{"compound": "YAg2Ga2", "space_group": "I4/mmm", "system": "in the unit cell of YAg2Si2", "method": "PET-OMAD-S (machine-learned potential)", "K0 [GPa]": 120}
{"compound": "NaTaI6", "space_group": "C2/m", "system": "ε_biax = -2% in the (010) plane", "method": "PET-MAD-S 1.6+D3(BJ) (machine-learned potential)", "energy difference ΔE with respect to the unstrained lattice [meV atom⁻¹]": 3.625, "direction-averaged in-plane stress σip (positive for tension) [GPa]": -0.811}
{"compound": "Y4InS3", "space_group": "I4/mmm", "method": "DFT (LDA)", "volume [A^3/atom]": 21.7}
{"compound": "CaZn5O6", "space_group": "P3m1", "method": "DFT (r2SCAN)", "heat of formation [eV atom⁻¹]": -1.84}
{"compound": "La3Ag3Si2Ge", "space_group": "P-62m", "method": "DFT (PBEsol)", "D_calc [g cm⁻³]": 7.252, "⟨dNN⟩ [Å]": 2.850, "unit-cell parameter a [Å]": 7.227, "length of lattice vector c [Å]": 4.400, "average distance from the La site to its 15 nearest neighbors [Å]": 3.375}
{"compound": "L12 LaSn3", "space_group": "Pm-3m", "method": "PBEsol+U", "electronic density of states near the Fermi level (within about 0.2 eV) [states/eV per atom]": 0.653, "Fermi velocity averaged over the Fermi surface [10⁵ m/s]": 6.268}
{"compound": "CaAs", "space_group": "P-62m", "system": "-1% [0001] uniaxial strain", "method": "hybrid DFT (HSE06)", "calculated energy gap [eV]": 0.43}
{"compound": "Mn2Co3NiAu2N", "space_group": "Fmm2", "method": "DFT (r2SCAN)", "volume [A^3/atom]": 12.3}
{"compound": "Sr4PBiS", "space_group": "I4mm", "system": "under 1 GPa", "method": "DFT (r2SCAN)", "calculated energy gap [eV]": 1.01}
{"compound": "tetragonal perovskite SrSnO3", "system": "ε_biax = +1.5% in the (001) plane", "method": "DFT (r2SCAN)", "volume [A^3/atom]": 13.6, "expt.": "unstrained SrSnO3 (Pnma): volume = 13.07 Å³/atom (diffraction)"}
{"compound": "RuCoNi", "space_group": "P3m1", "method": "RPA@PBEsol", "remark": "doubtful: it includes the strain energy of another functional's geometry", "heat of formation [eV atom⁻¹]": 0.10}
{"compound": "Hf4SnC3", "space_group": "P63/mmc", "method": "WC", "electronic density of states near the Fermi level (within about 0.4 eV) [states/eV per atom]": 0.236}
{"compound": "CdZnSSe", "space_group": "R3m", "method": "DFT (r2SCAN)", "electron effective mass [m₀]": 0.14}
{"compound": "Li2In2Te3S", "space_group": "C2", "method": "PET-OMAD-S (machine-learned potential)", "remark": "without LO-TO splitting", "highest Γ-point phonon frequency [cm⁻¹]": 376}
{"compound": "FeCo6Ge", "space_group": "P-6m2", "method": "PET-OMat-S (machine-learned potential)", "heat of formation [eV atom⁻¹]": -0.02}
{"compound": "Ag2GeS2Te", "space_group": "Cmc21", "system": "in the unit cell of Ag2SnS2Te", "method": "hybrid DFT (HSE06)", "⟨dNN⟩ [Å]": 2.428, "average distance from the Ge site to its 2 nearest neighbors [Å]": 2.210}
{"compound": "CdPbF6", "space_group": "R-3", "method": "DFT (PBEsol)", "remark": "doubtful: two programs disagree under PBEsol", "direction-averaged hole mass mh (harmonic mean) [m₀]": 6.692, "elastic modulus C11 [GPa]": -50.23, "elastic modulus C12 [GPa]": 202.6, "elastic modulus C44 [GPa]": -118.4}
{"compound": "BaAl2Ga2O7", "space_group": "P63/m", "system": "under 4.5 GPa", "method": "r²SCAN+rVV10+SOC", "volume [A^3/atom]": 11.8}
{"compound": "KNCO", "space_group": "R3m", "method": "GW (G0W0 from r²SCAN)", "calculated minimum direct energy gap [eV]": 8.042}
{"compound": "CdHg3S4", "space_group": "P-43m", "system": "on the lattice of MgHg3S4", "method": "DFT (r2SCAN)", "remark": "doubtful: the gap is so narrow that the bands may be inverted", "electron effective mass [m₀]": 0.03}
{"compound": "MnPdP", "space_group": "P-62m", "method": "SevenNet-l3i5 (machine-learned potential)", "remark": "not the ground state", "heat of formation [eV atom⁻¹]": -0.40}
{"compound": "TiTaRu2Si4", "space_group": "P4mm", "method": "PET-OMat-S (machine-learned potential)", "volume [A^3/atom]": 14.9}
{"compound": "YScAlIn3Te6", "space_group": "C2", "system": "C2 order with 47% unlike pairs", "method": "DFT (PBEsol)", "energy difference ΔE with respect to the C2 arrangement having 40% dissimilar-atom pairs [meV atom⁻¹]": 24.26}
{"compound": "Zn2CuGaSe4", "space_group": "Amm2", "method": "Hartree-Fock", "remark": "doubtful: it includes the strain energy of another functional's geometry", "ΔE relative to the I-42m configuration [meV atom⁻¹]": 68.39}
{"compound": "Au5NiBi", "space_group": "P4/mmm", "method": "DFT (LDA)", "volume [A^3/atom]": 18.4}
{"compound": "CuBiO2", "space_group": "Immm", "method": "DFT (LDA)", "remark": "doubtful: it includes the strain energy of another functional's geometry", "heat of formation [eV atom⁻¹]": -1.04}
{"compound": "Cu7In", "space_group": "Fm-3m", "method": "hybrid DFT (HSE06)", "K0 [GPa]": 116}
{"compound": "BiS2", "space_group": "C2/m", "method": "CHGNet 0.3.0+D3(BJ) (machine-learned potential)", "volume [A^3/atom]": 22.2}
{"compound": "zinc-blende InP", "space_group": "F-43m", "system": "+2.25% shear strain between [001] and [110]", "method": "GLLB-SC", "direction-averaged hole mass mh (harmonic mean) [m₀]": 0.190, "expt.": "unstrained InP (zincblende, F-43m): hole mass = 0.6 m_e"}
{"compound": "V4NiGaC2", "space_group": "P-6m2", "method": "DFT (r2SCAN)", "volume [A^3/atom]": 11.3}
{"compound": "C3H6N8", "space_group": "P-1", "system": "at 1 GPa", "method": "rVV10", "volume [A^3/atom]": 8.2, "expt.": "C3H6N8 (P-1) at ambient pressure: volume = 8.57 Å³/atom (150 K, diffraction)"}
{"compound": "Zr3HfO8", "space_group": "Pmm2", "system": "under +1.5% shear between [100] and [010]", "method": "DFT (r2SCAN)", "electron effective mass [m₀]": 0.86}